DFT results

Task: estimate the HSE06@PBE result for Pb6S5Se(1 0 0) surface (C2/m) (12.6 Å thin film).
Answer: E_vac − E_VBM 4.80 eV

Q: What does vdW-DF-C09 give for Al3AsP2(1 0 0) surface (I-4m2) (3.9 Å thin film)?
A: The E_vac − E_VBM is 5.74 eV.

Q: What does PBEsol give for the (1 0 0) surface of CsNa3O2 (cesium sodium oxide) (C2/m) (6.7 Å thin film)?
A: The E_vac − E_VBM is 2.42 eV.

In the lab, MoS2 (2H monolayer, P63/mmc) shows an ionisation energy of 6.02 eV (monolayer, UPS).
Q: What does LDA give for a sheet of 3R-MoS2 (R3m) (1 layer)?
A: The E_vac − E_VBM is 6.16 eV.

Measurements on NaCl (Fm-3m) find an ionisation energy of 8.54 eV (photoelectric threshold).
Task: estimate the PBE0@PBE result for common salt(1 1 0) surface (18.1 Å thin film).
Answer: E_vac − E_VBM 7.71 eV

Task: estimate the PBE+D3(BJ) result for a neutral tin vacancy (site 1 of 2) in a sheet of Sn3PbO4 (tin lead oxide) (32 atoms/cell) (remark: doubtful).
Answer: E_vac − E_VBM 5.23 eV

Q: What does WC give for the (11-20) surface of GaAlP2 (gallium aluminum phosphide) (R3m) (5.8 Å thin film)?
A: The E_vac − E_VBM is 5.42 eV.

Q: What does LDA give for a two-dimensional crystal of indium(II) sulfide (R3m) (4-layer stack)?
A: The E_vac − E_VBM is 5.93 eV.